Simulation summary

With r2SCAN, we obtain for Br6 Cs2 Tc1 [Fm3̄m] a cell parameter a of 10.71 Å, a volumetric mass density of 4.552 g/cm^3, an average nearest-neighbor distance of 2.798 Å and a shortest interatomic distance of 2.514 Å.

Calculations on a substitutional Ag impurity at the Au site (AgAu) in Au1 Cu2 [I4/mmm] (11.1% Ag) with r2SCAN yield a cell parameter a of 3.065 Å, a lattice parameter c of 8.628 Å, an average bond length at the dopant site (14 nearest neighbors) of 2.789 Å and a relative variation of the volume per atom of -0.160 %.

With r2SCAN, we obtain for a substitutional Ni impurity at the Zn site (NiZn) (14-fold site) in La1 Pd4 Zn8 [C2/m] (1 in 16) a cell parameter a of 10.19 Å, a unit-cell parameter b of 8.791 Å, a lattice parameter c of 5.461 Å and a relative variation of the volume per atom of -0.720 %.

With r2SCAN, we obtain for substitutional Te (TeGe) in diamond-cubic germanium [Fd3̄m] (1 in 32) a cell parameter a of 5.737 Å, an average bond length at the dopant site (4 nearest neighbors) of 2.760 Å and a relative variation of the volume per atom of 3.322 %.

With r2SCAN, we obtain for a substitutional Pd impurity at the Mg site (PdMg) (3-fold site) in hexagonal magnesium boron nitride (1 in 24) a cell parameter a of 3.528 Å, a lattice parameter c of 16.13 Å, an average bond length at the dopant site (3 nearest neighbors) of 2.089 Å and a relative variation of the volume per atom of 0.359 %.

With r2SCAN, we obtain for ordered Hf₀.₂₅Zr₀.₅Ti₀.₂₅N [P3m1] a cell parameter a of 3.118 Å, a lattice parameter c of 10.77 Å, a volumetric mass density of 8.514 g/cm^3, an average nearest-neighbor distance of 2.237 Å and a shortest interatomic distance of 2.193 Å.

With r2SCAN, we obtain for a substitutional W impurity at the Mo site (WMo) in layered hexagonal MgMoN₂ (1 in 8) a cell parameter a of 2.910 Å, a lattice parameter c of 10.53 Å, an average bond length at the dopant site (6 nearest neighbors) of 2.108 Å and a relative variation of the volume per atom of 0.065 %.

With r2SCAN, we obtain for I substituting for Se (site 4 of 6) in TeSe3O [P1] (1 in 18) a cell parameter a of 4.284 Å, a unit-cell parameter b of 6.347 Å, a lattice parameter c of 11.10 Å, an average bond length at the dopant site (2 nearest neighbors) of 3.210 Å and a relative variation of the volume per atom of 4.168 %.

Calculations on ordered CdSe₀.₁₂₅Te₀.₈₇₅ [R3m] with HSE06 yield a cell parameter a of 4.606 Å and a lattice parameter c of 90.19 Å.

Calculations on a substitutional Sb impurity at the Ag site (SbAg) in Ag1 Rh1 Te4 [P2/m] (1 in 4) with r2SCAN yield a cell parameter a of 5.362 Å, a unit-cell parameter b of 4.074 Å, a lattice parameter c of 7.436 Å, an average bond length at the dopant site (6 nearest neighbors) of 2.968 Å and a relative variation of the volume per atom of -0.246 %.

Calculations on a substitutional N impurity at the C site (NC) in C1 S1 Y2 [P6₃/mmc] (1 in 8) with r2SCAN yield a cell parameter a of 3.698 Å, a lattice parameter c of 12.86 Å, an average bond length at the dopant site (6 nearest neighbors) of 2.522 Å and a relative variation of the volume per atom of -1.049 %.

Calculations on YPt5As [P4/mmm] with r2SCAN yield a cell parameter a of 4.077 Å and a lattice parameter c of 7.168 Å.

With r2SCAN, we obtain for C1 Ge1 Si8 [Imm2] a cell parameter a of 3.703 Å, a unit-cell parameter b of 3.709 Å and a lattice parameter c of 26.39 Å.

With r2SCAN, we obtain for Si substituting for Ge in V7Ge [Pm-3] (1 in 4) a cell parameter a of 4.733 Å, an average bond length at the dopant site (12 nearest neighbors) of 2.634 Å and a relative variation of the volume per atom of -0.443 %.

With r2SCAN, we obtain for a substitutional Al impurity at the Zn site (AlZn) (site 1 of 2) in ordered Cd₀.₄Zn₀.₆O [Imm2] (1 in 9) a cell parameter a of 3.307 Å, a unit-cell parameter b of 16.77 Å, a lattice parameter c of 4.800 Å, an average bond length at the dopant site (4 nearest neighbors) of 1.795 Å and a relative variation of the volume per atom of -0.582 %.

With r2SCAN, we obtain for a substitutional N impurity at the As site (NAs) (next to 4 Ga) in ordered In₀.₄Ga₀.₆As₀.₄Sb₀.₆ [Cm] (1 in 6) a cell parameter a of 14.08 Å, a unit-cell parameter b of 4.270 Å, a lattice parameter c of 10.45 Å, an average bond length at the dopant site (4 nearest neighbors) of 2.069 Å and a relative variation of the volume per atom of -4.161 %.

With PBEsol, we obtain for tetragonal WO3 [P4/ncc] a cell parameter a of 5.337 Å and a lattice parameter c of 7.828 Å. Measurements on it find a = 5.288, c = 7.863 Å (diffraction).

With r2SCAN, we obtain for a substitutional Pb impurity at the Ag site (PbAg) in Ag2 Cd1 S3 Se1 Sn1 [Cm] (1 in 8) a cell parameter a of 8.283 Å, a unit-cell parameter b of 8.163 Å, a lattice parameter c of 7.324 Å, an average bond length at the dopant site (4 nearest neighbors) of 2.858 Å and a relative variation of the volume per atom of 2.306 %.

Calculations on MoNi9Ga2 [P4/mmm] with r2SCAN yield a cell parameter a of 3.561 Å and a lattice parameter c of 10.61 Å.

Calculations on Pb3 Se2 Te1 [P3̄m1] with r2SCAN yield a cell parameter a of 4.453 Å and a lattice parameter c of 10.90 Å.

Calculations on Ta10 W1 [C2/m] with r2SCAN yield a cell parameter a of 13.58 Å, a unit-cell parameter b of 4.656 Å, a lattice parameter c of 7.163 Å, a volumetric mass density of 16.89 g/cm^3, an average nearest-neighbor distance of 2.814 Å and a β angle of the conventional unit cell of 120.0 deg.

With HSE06, we obtain for Mg2Zn4Se3Te3 [Cm] a cell parameter a of 15.77 Å, a unit-cell parameter b of 4.251 Å and a lattice parameter c of 10.14 Å.

Calculations on gadolinium niobate [I4₁/a] with PBEsol yield a cell parameter a of 5.220 Å, a lattice parameter c of 11.03 Å, a volumetric mass density of 6.946 g/cm^3, an average nearest-neighbor distance of 1.953 Å and a shortest interatomic distance of 1.871 Å.

Calculations on In3 N8 Sc4 Y1 [C2/m] with r2SCAN yield a cell parameter a of 21.38 Å, a unit-cell parameter b of 3.263 Å and a lattice parameter c of 5.651 Å.

With PBEsol, we obtain for AuCu3-type UPb3 [Pm-3m] (remark: not the ground state) a cell parameter a of 4.738 Å, a volumetric mass density of 13.42 g/cm^3, an average nearest-neighbor distance of 3.350 Å and a shortest interatomic distance of 3.350 Å. Experimentally, it has a = 4.792 Å and a density of 12.93 g/cm³ (L12, X-ray density, X-ray powder diffraction).

Calculations on Ag2 Ge2 La1 Sr1 [P3̄m1] with r2SCAN yield a cell parameter a of 4.498 Å and a lattice parameter c of 8.557 Å.

Calculations on Ga1 Ni1 V1 [P6̄m2] with r2SCAN yield a cell parameter a of 4.074 Å, a lattice parameter c of 2.626 Å, a volumetric mass density of 7.891 g/cm^3, an average nearest-neighbor distance of 2.443 Å and a shortest interatomic distance of 2.352 Å.

Calculations on ordered PbS₀.₅Se₀.₅ [Pm] with PBEsol yield a cell parameter a of 6.014 Å, a unit-cell parameter b of 5.998 Å and a lattice parameter c of 9.511 Å.

Calculations on NbSeSI2 [P-1] with HSE06+D3 yield a cell parameter a of 6.889 Å, a unit-cell parameter b of 6.904 Å, a lattice parameter c of 7.997 Å, a volumetric mass density of 5.090 g/cm^3, an average nearest-neighbor distance of 2.528 Å and a mean interlayer spacing ⟨d⟩ of 7.122 Å.

Calculations on C1 Ga1 Ti6 [R3̄] with r2SCAN yield a cell parameter a of 7.806 Å and a lattice parameter c of 7.068 Å.

Calculations on a substitutional Hg impurity at the Zn site (HgZn) in Au1 Ni2 Zn1 [P4/mmm] (1 in 8) with PBEsol yield a cell parameter a of 3.799 Å, a lattice parameter c of 3.564 Å, an average bond length at the dopant site (12 nearest neighbors) of 2.703 Å and a relative variation of the volume per atom of 1.698 %.

With r2SCAN, we obtain for a substitutional Se impurity at the N site (SeN) in copper(I) tetracyanoborate [P4̄3m] (1 in 16) a cell parameter a of 5.455 Å, a d_avg (doped site to nearest atom) of 1.683 Å and a relative variation of the volume per atom of 3.883 %.